SnCSi₆ (R3m) / PBE (remark: without LO-TO splitting) / highest phonon wavenumber at q = 0 (without LO–TO splitting): 544 1/cm
PbBr2 (Pnma), -2% uniaxial strain along [100] / r²SCAN+rVV10 / calculated electronic band gap: 2.80 eV
Co₂Cu₃ (R3̄m), (0001)-plane biaxial strain: +1% / MEAM (force field) / strain energy: 2.026 meV/atom / mean in-plane stress (negative in compression): 2.727 GPa
Mg₂ZnO₃ (Pmmm), external pressure of 6 GPa / HSE06@PBE / calculated Eg (direct): 4.785 eV
KLaTi₂O₆ (P4/mmm), ordered, space group P4/mmm, 33% unlike pairs / PET-OMAD-S (machine-learned potential) / volume: 11.9 Å³/atom
WO₂Cl₂ (tungsten dichloride dioxide) (Pmc2₁), -1% strain applied along the [100] axis / r²SCAN+rVV10 / calculated electronic band gap: 2.10 eV; vs observed: unstrained WO2Cl2 (Cc): band gap = 2.8 eV (UV-vis diffuse reflectance)
BaNi₂GaSi (I4mm) / PBE / D(E) averaged from about 0.2 eV below to about 0.2 eV above EF: 0.502 states/eV per atom
Zn2SeTe (R3m) / Stillinger-Weber (force field) / elastic constant C44: 28.31 GPa / isotropic Poisson ratio (VRH): 0.316 / vL (polycrystal): 4.722 km/s / isotropic aggregate VS: 2.447 km/s / elastic Debye temperature θD: 276.6 K
ordered Hf₀.₂₅Zr₀.₇₅O₂ (Amm2), +0.5% strain applied along the [100] axis / PBE / calculated Eg (direct): 4.197 eV
DyY (P-6m2), +2.4% uniaxial strain along [0001] / LDA / strain averaged over the two transverse directions: -0.516 %
α-quartz silica (P3₂21) / PBEsol / volume: 12.1 Å³/atom; vs observed: volume = 12.55 Å³/atom (diffraction)
W₂Nb (I4/mmm) / SevenNet-0 (machine-learned potential) / E_f: -0.17 eV/atom
InGaAl2P4 (P3m1), +3% biaxial strain in the (0001) plane, other dimensions held / GFN1-xTB (tight binding) / strain energy: 19.52 meV/atom / mean in-plane stress (negative in compression): 4.253 GPa
hcp lithium (P6₃/mmc) / MEAM (force field) / volume: 21.3 Å³/atom; vs observed: volume = 21.34 Å³/atom (78 K, diffraction)
MgGeO2 (P4mm), at 1.5 GPa / HSE06@PBE / calculated Eg (direct): 2.472 eV
PbSrSn₂O₆ (I4̄2m) / PBE / min. optical phonon freq. at Γ (imag. as negative): -99.66 1/cm